DFT results

- tetragonal Ga4HfSc3Ta4 (I4mm), -4.5% uniaxial strain along [100]: r2SCAN lattice constant c 15.07 Å, density 9.808 g/cm³, mean distance to the nearest neighbour 2.693 Å, shortest distance from Sc to its first shell of neighbours 2.716 Å, longest distance from Sc to its first shell of neighbours 2.900 Å, mean transverse strain 0.700 %
- delafossite AgInO2, +1% uniaxial strain along [11-20]: PBEsol lattice constant c 18.80 Å, density 7.219 g/cm³, mean distance to the nearest neighbour 2.092 Å, shortest distance from In to its first shell of neighbours 2.169 Å, longest distance from In to its first shell of neighbours 2.180 Å, mean transverse strain -0.259 % [lab value: unstrained AgInO2 (3-layer polytype, R-3m): a = 3.277, c = 18.887 Å (powder XRD)]
- rhombohedral MoO12Y6 (R-3), -3% uniaxial strain along [11-20]: r2SCAN lattice constant c 9.388 Å, density 5.386 g/cm³, mean distance to the nearest neighbour 2.084 Å, shortest distance from O to its first shell of neighbours 1.911 Å, longest distance from O to its first shell of neighbours 2.299 Å, mean transverse strain 0.992 %
- wurtzite ZnTe (P63mc), +2.4% biaxial strain in the (10-10) plane: r2SCAN lattice constant c 7.271 Å, density 5.434 g/cm³, mean distance to the nearest neighbour 2.654 Å, shortest distance from Zn to its first shell of neighbours 2.654 Å, longest distance from Zn to its first shell of neighbours 2.698 Å, strain normal to the (10-10) plane -1.634 % [lab value: unstrained ZnTe (F-43m): density 5.636 g/cm³ (300 K); unstrained ZnTe (hexagonal high-temperature form, P63mc): a = 4.31, c = 7.09 Å (high-temperature form, above 430 C)]